Calculated properties

We ran DFT-LDA on the neutral point defect Zn_Ga in Cd1 Ga4 O8 Zn1 (F4̄3m, No. 216) (simulation box of 28 atoms) and found that its cell spin magnetic moment is 0.998 μB and its highest spin moment of any atom is 0.160 μB.
We ran PET-MAD-S 1.6 (machine-learned potential) on Bi1 Cu4 P3 S4 (Pm, No. 6) and found that its mean atomic volume is 19.0 A^3/atom.
When C1 Ge2 Si1(112̄0) (P3m1, No. 156) (thickness t = 3.5 Å) is calculated with DFT (PBEsol), the density of states within about 0.2 eV of the Fermi energy is 0.136 states/eV per atom.
We ran DFT (PBE) on As4 Ca4 Ga1 Li1 (Cm, No. 8) and found that its a is 16.03 Å, its lattice parameter b is 4.237 Å, its length of lattice vector c is 7.226 Å, its crystal density is 3.631 g/cm^3, its average distance from each atom to its closest neighbor is 2.684 Å and its β (conventional cell) is 90.30 °.
When a neutral W vacancy in WZrS4 (P-6m2) (24-atom cell) is calculated with vdW-DF (remark: doubtful), the density of states within about 0.4 eV of the Fermi energy is 0.493 states/eV per atom.
We ran DFT (r2SCAN) on rock-salt lead(II) selenide(110) (Fm3̄m, No. 225) (thickness t = 13.2 Å) and found that its surface energy γ is 0.34 J/m².
We ran PBE+D3(BJ) on an atomically thin sheet of Mo1 S2 Se2 Sn1 (Cm, No. 8) (1L nanosheet) and found that its energy of cleavage is 0.51 J/m².
When Al4 B1 Ga1 In2 N8 (Cm, No. 8) is calculated with DFT (PBEsol), the formation energy per atom is -0.78 eV per atom.
We ran DFT (PBEsol) on a (100) slab of zirconium titanate (ZrTiO₄) (I4̄m2, No. 119) (thickness t = 5.9 Å) and found that its theoretical smallest direct gap is 2.749 eV. Experiment gives bulk ZrTiO4 (alloy, Pbcn) a band gap of 3.65 eV (diffuse reflectance at room temperature).
When Al1 Hf4 Ni4 Sn1 (P4/m, No. 83) is calculated with DFT (r2SCAN) (remark: doubtful: it includes the strain energy of another functional's geometry), the formation energy per atom is -0.60 eV per atom.
We ran PBE+D3(BJ) on As3 P4 Sb1 (P1, No. 1) and found that its average distance from Sb to its 3 nearest neighbors is 2.591 Å.
When a (001) slab of scandium aluminate (ScAlO₃) (C2/m, No. 12) (thickness t = 19.2 Å) is calculated with rigid-ion Morse (force field), the surface energy γ is 1.34 J/m².